Computed values

| crystal | space group | system | method | remark | result | experiment |
|---|---|---|---|---|---|---|
| rhombohedral ZrTi2VN4 | R3m, No. 160 | - | PET-OMAD-S (machine-learned potential) | - | elastic constant C44 185.7 GPa; Poisson's ratio (Hill average) 0.273; longitudinal speed of sound in a polycrystal 8.549 km/s; transverse speed of sound in a polycrystal 4.780 km/s; elastic Debye temperature 743.6 K | - |
| orthorhombic La2Ni8SiGe | Immm, No. 71 | - | HSE | - | density of states within about 0.4 eV of the Fermi level 0.412 states/eV per atom | - |
| monoclinic Sb3Al2AsN2P2 | Cm, No. 8 | keeping the In3Al2AsN2P2 lattice | SG4 | - | density of states within about 0.2 eV of the Fermi level 0.269 states/eV per atom | - |
| Ni2In-type SrF2 | - | - | r²SCAN | - | density 4.965 g/cm³; mean distance to the nearest neighbour 2.517 Å; lattice constant a 4.135 Å; lattice constant c 5.674 Å; shortest distance from Sr to another atom 2.387 Å | SrF2 (Fm-3m): density = 4.24 g/cm³ (293 K) |
| tetragonal YTaGa | P4/nmm, No. 129 | keeping the ScTaGa lattice | GGA-PBEsol | - | phonon-limited resistivity at 300 K 35 μΩ cm | - |
| trigonal Al4PAsSb2 | P3m1, No. 156 | - | HSEsol | - | theoretical band gap 1.0 eV | - |
| Ca2TeI2 | R-3m | on the lattice of Sr2TeI2 | DFT-LDA | - | theoretical smallest direct gap 2.964 eV | - |
| orthorhombic Li2GeO3 | P2_12_12_1, No. 19 | - | HSE | - | theoretical band gap 5.3 eV | Li2GeO3 (Cmc21): optical gap = 6.0 eV |
| tetragonal BaYTe2 | P4/mmm, No. 123 | - | GGA-PBEsol | - | density of states within about 0.2 eV of the Fermi level 0.429 states/eV per atom; mean Fermi velocity 6.325 10⁵ m/s; shear modulus (Hill average) 23.74 GPa; Young's modulus (Hill average) 60.96 GPa; elastic constant C11 75.90 GPa; elastic constant C12 56.50 GPa | - |
| tetragonal LaPtGeN | P4/nmm, No. 129 | - | GGA-PBEsol | - | volume 17 Å³ per atom | - |
| CaCl2 | Fm-3m | - | r2SCAN+D3(BJ) | doubtful: it includes the strain energy of another functional's geometry | energy relative to the Pnnm structure 31.00 meV/atom | - |
| Sc4As3Se | Pm-3m | - | r2SCAN+SOC | - | theoretical band gap 0.0 eV | - |
| orthorhombic TiMoSi | Ima2, No. 46 | - | DFT-LDA | - | theoretical band gap 0.0 eV | - |
| rhombohedral In2BiS | R-3m, No. 166 | - | OFR2 | doubtful: it relaxed to a cell whose proportions differ from the given one's by over 8% | density of states within about 0.2 eV of the Fermi level 0.462 states/eV per atom; mean Fermi velocity 7.736 10⁵ m/s | - |
| Y4Ru3Pd | P4/mmm | - | rMS-RPBEl | - | volume 20 Å³ per atom | - |
| rock-salt GaN | Fm-3m | - | DFT-LDA | - | Poisson's ratio (Hill average) 0.229; longitudinal speed of sound in a polycrystal 7.873 km/s; transverse speed of sound in a polycrystal 4.667 km/s; elastic Debye temperature 735.3 K | GaN (P63mc): Poisson's ratio = 0.18 (single crystal, 298 K), longitudinal speed of sound = 7.799 km/s (single crystal, average of measured single-crystal elastic constants), transverse speed of sound = 4.444 km/s (single crystal, average of measured single-crystal elastic constants), Debye temperature = 600 K (298 K) |
| tetragonal KMg4Bi3 | P4/mmm, No. 123 | - | GGA-PBEsol | doubtful | electron effective mass 0.05 electron masses | - |
| Pb2CdSe2Te | P3m1 | - | CAM-B3LYP | - | lowest optical phonon at the zone centre (negative if imaginary) -47.21 cm⁻¹ | - |
| AgNCO | Cmcm | -1% biaxial strain in the (100) plane | rVV10 | - | lowest optical phonon at the zone centre (negative if imaginary) 19.66 cm⁻¹ | - |
| trigonal TiTa2Nb3N6 | P3m1, No. 156 | - | WC | doubtful: it includes the strain energy of another functional's geometry | formation energy -1.6 eV per atom | - |
| rhombohedral TlVF6 | R-3m, No. 166 | - | DFT-LDA | - | lowest optical phonon at the zone centre (negative if imaginary) -59.90 cm⁻¹ | - |
| orthorhombic La2Co3AgSi4 | C222, No. 21 | - | AM05 | - | magnetic moment 0.2 μB per atom | - |
| monoclinic Na2In2S3Te | C2, No. 5 | - | r²SCAN | - | transverse speed of sound in a polycrystal 1.573 km/s; elastic Debye temperature 171.7 K | - |
| NaBiSe2 | R-3m | - | HSE | - | volume 27 Å³ per atom | - |
| monoclinic Al2BiSbTe4 | P2/m, No. 10 | keeping the Al2BiAsTe4 lattice | GGA-PBEsol | - | lowest optical phonon at the zone centre (negative if imaginary) 26.11 cm⁻¹ | - |
| Sr2AlAsO6 | Fm-3m | -1% uniaxial strain along [111] | PET-OMat-S (machine-learned potential) | - | volume 11 Å³ per atom | - |
| monoclinic SrCa2Cd3O6 | C2/m, No. 12 | - | MACE-MPA-0+D3(BJ) (machine-learned potential) | - | volume 14 Å³ per atom | - |
| half-Heusler LiZnAs | - | - | GGA-PBEsol | - | volume 17 Å³ per atom | - |
| CaPb2SnTe4 | P4/mmm | +1.2% biaxial strain in the (001) plane | r²SCAN | - | strain normal to the (001) plane -0.175 % | - |
| 2H-MoTe2 | P6_3/mmc, No. 194 | - | rev-vdW-DF2 | - | lowest optical phonon at the zone centre (negative if imaginary) 24.72 cm⁻¹ | - |
| monoclinic PtNiO4 | P2/m, No. 10 | - | HSE06+D3(BJ) | - | theoretical band gap 1.8 eV | - |
| Nb3VZn2C2 | P3m1 | - | SevenNet-0 (machine-learned potential) | - | shear modulus (Hill average) 50.31 GPa; Young's modulus (Hill average) 135.8 GPa; elastic constant C11 222.7 GPa; elastic constant C12 121.9 GPa; elastic constant C13 118.1 GPa; elastic constant C33 199.6 GPa | - |